PBE gives KLaHf2O6 (potassium lanthanum hafnium oxide) (I-42m, No. 121) (uniaxially strained by -1.5% along [001]) an atomic volume of 14 A^3/atom. PET-MAD-S 1.6 (machine-learned potential) predicts that Ti2MoPtSi4 (titanium molybdenum platinum silicide) (Pm, No. 6) (under 8 GPa pressure) has an atomic volume of 14 A^3/atom. rigid-ion Morse (force field) predicts that MgCo3O4 (magnesium cobalt oxide) (P2/m, No. 10) (remark: doubtful) has an atomic volume of 10 A^3/atom. PET-OMAD-S (machine-learned potential) gives ZnTe (F-43m) (+1.6% biaxial strain in the (001) plane) an atomic volume of 28 A^3/atom. In the lab, unstrained ZnTe (F-43m) shows a volume of 28.08 Å³/atom (diffraction). CHGNet 0.3.0 (machine-learned potential) predicts that zincite (ZnO) (uniaxially strained by -1.2% along [0001]) has an atomic volume of 12 A^3/atom. In the lab, unstrained ZnO (P63mc) shows a volume of 11.90 Å³/atom (293 K, diffraction). GFN1-xTB (tight binding) gives BAl3As4 (P-4m2) an atomic volume of 19 A^3/atom. rev-vdW-DF2 predicts that PbSn2O3 (P4/nmm) has an atomic volume of 19 A^3/atom. PET-OMAD-S (machine-learned potential) gives CaAu2Si2 (calcium gold silicide) (I4/mmm, No. 139) an atomic volume of 18 A^3/atom. In experiments on CaAu2Si2 (I4/mmm), the volume is 18.70 Å³/atom (diffraction). PET-OMat-S (machine-learned potential) predicts that K4Na4SiGe3As8 (C2, No. 5) (biaxial ε∥ = -2.4%, (001) plane) has an atomic volume of 28 A^3/atom. PET-OMAD-S (machine-learned potential) gives Se (Pmc21, No. 26) (under 4.5 GPa pressure) (remark: doubtful) an atomic volume of 20 A^3/atom. When Se (P21/c) at ambient pressure is measured, the volume is 29.25 Å³/atom (150 K, diffraction). PBE predicts that Pd (Fm-3m) (+1% biaxial strain in the (001) plane) has an atomic volume of 16 A^3/atom. When unstrained Pd (Fm-3m) is measured, the volume is 14.71 Å³/atom (diffraction). LDA gives SrHI (P4/nmm, No. 129) an atomic volume of 23 A^3/atom. As measured, SrHI (P4/nmm) has a volume of 26.91 Å³/atom (diffraction). rSCAN predicts that HfV3Si8 (hafnium vanadium silicide) (Amm2, No. 38) has an atomic volume of 14 A^3/atom. revPBE gives CoGe (cobalt germanide) (Pm-3m, No. 221) an atomic volume of 13 A^3/atom. PET-MAD-S 1.6 (machine-learned potential) gives TiGe (titanium germanide) (Fm-3m, No. 225) an atomic volume of 17 A^3/atom. PET-MAD-S 1.6 (machine-learned potential) gives Ni2NH (P-4m2) (at 16 GPa) an atomic volume of 8 A^3/atom. PET-MAD-S 1.6 (machine-learned potential) gives spinel CdIn2O4 (biaxial ε∥ = +1.6%, (001) plane) an atomic volume of 14 A^3/atom. Measurements on unstrained CdIn2O4 (Fd-3m) find a volume of 13.75 Å³/atom (diffraction). PET-OMat-S (machine-learned potential) gives beta-Hg (I4/mmm) (remark: doubtful: it relaxed to a cell whose proportions differ from the given one's by over 8%) an atomic volume of 30 A^3/atom. In experiments on Hg (P21/c), the volume is 45.13 Å³/atom (diffraction). PET-MAD-S 1.6 (machine-learned potential) predicts that Sr2ZrTiO6 (strontium zirconium titanium oxide) (I4/m, No. 87) (uniaxially strained by -0.5% along [001]) has an atomic volume of 13 A^3/atom. LDA gives Mg5STe4 (R3m) an atomic volume of 30 A^3/atom. LDA gives GeScGaS4 (R3m) an atomic volume of 19 A^3/atom. PET-OMat-S (machine-learned potential) predicts that antifluorite Cu2Te (under 9 GPa pressure) has an atomic volume of 18 A^3/atom. PBEsol predicts that Co2AgPd intermetallic (P2/m, No. 10) has an atomic volume of 13 A^3/atom. PBEsol predicts that WFe intermetallic (Cmmm, No. 65) has an atomic volume of 13 A^3/atom.